Within r2SCAN+rVV10, BiPd$_{2}$ZrS$_{6}$ (Pm) is found to have an average volume per atom of 21.8 Å3/atom.
Within r2SCAN+D4, HfZrPt$_{2}$GeSi (P2$_{1}$/m) is found to have an average volume per atom of 16.5 Å3/atom.
calcium orthoborate (R-3c) was studied in r2SCAN, where its average volume per atom equals 11.5 Å3/atom. As measured, it has a volume of 11.59 Å³/atom (diffraction).
Within r2SCAN, Cs$_{4}$WS$_{5}$ (P2$_{1}$3) is found to have an average volume per atom of 39.0 Å3/atom.
LaIrCl (P-3m1) was studied in r2SCAN, where its average volume per atom equals 28.0 Å3/atom.
Ni$_{2}$Sb$_{2}$Se$_{5}$ (P-3m1) was studied in r2SCAN+rVV10, where its average volume per atom equals 22.0 Å3/atom.
Within r2SCAN, Mn$_{4}$Co$_{8}$Ge$_{3}$P (Pm-3m) is found to have an average volume per atom of 11.6 Å3/atom.
copper(II) thiocyanate (P-1) was studied in r2SCAN+rVV10, where its average volume per atom equals 16.6 Å3/atom. When Cu(SCN)2 (P-1) is measured, the volume is 17.25 Å³/atom (300 K, diffraction).